rhombohedral AlB₂ErO₆ (space group R3̄, rhombohedral); PBEsol; elastic constant C44: 71.82 GPa; largest spin moment on one atom: 2.846 μB; Poisson's ratio (Hill average): 0.296; longitudinal speed of sound in a polycrystal: 7.313 km/s; transverse speed of sound in a polycrystal: 3.935 km/s; elastic Debye temperature: 614.2 K
tetragonal AlBi₂MnO₆ (space group P4/mmm, tetragonal); WC (remark: doubtful: it includes the strain energy of another functional's geometry); formation energy: -1.66 eV/atom
hexagonal Co₃InSc₂ (space group P6₃/mmc, hexagonal); PET-OMat-S (machine-learned potential) (remark: doubtful: it relaxed to a cell whose proportions differ from the given one's by over 8%); bulk modulus: 113 GPa
tetragonal CN₃NbZr₃ (space group P4/mmm, tetragonal); LDA (remark: doubtful: it includes the strain energy of another functional's geometry); formation energy: -1.72 eV/atom
FeCo4Cu3 (space group Pmmm), +3% biaxial strain in the (100) plane; PBEsol; density of states within about 0.2 eV of the Fermi level: 0.988 states/eV per atom; spin polarisation near the Fermi level: -66.34 %; largest spin moment on one atom: 2.609 μB; energy relative to the unstrained cell: 9.142 meV/atom; mean in-plane stress, positive in tension: 3.678 GPa
tetragonal MgPb₃S₄ (space group P4/mmm, tetragonal); r²SCAN; electron effective mass: 0.17 m_e
V5S8 (space group C2/m), +1.5% biaxial strain in the (100) plane, other dimensions held; HSE06; largest spin moment on one atom: 1.979 μB [observed: unstrained V5S8 (C2/m): ordered moment = 1.5 μB (for V, neutron diffraction)]
trigonal Co₈GaNb₂Ni (space group P3m1, trigonal); PBEsol; density of states within about 0.4 eV of the Fermi level: 1.365 states/eV per atom; spin polarisation near the Fermi level: -13.67 %; largest spin moment on one atom: 1.236 μB
AgGaSe2 (space group Aem2); B3LYP (remark: doubtful: it includes the strain energy of another functional's geometry); energy relative to the I-42d order: 46.66 meV/atom
Er2CuO4 (space group I4/mmm); SevenNet-l3i5 (machine-learned potential); elastic constant C44: 22.85 GPa; Poisson's ratio (Hill average): 0.335
SrCaNI (space group P63mc); r²SCAN+D3(BJ); energy relative to the R-3m structure: -1.59 meV/atom
trigonal CInNbSc (space group P3̄m1, trigonal); OFR2; density of states within about 0.2 eV of the Fermi level: 0.395 states/eV per atom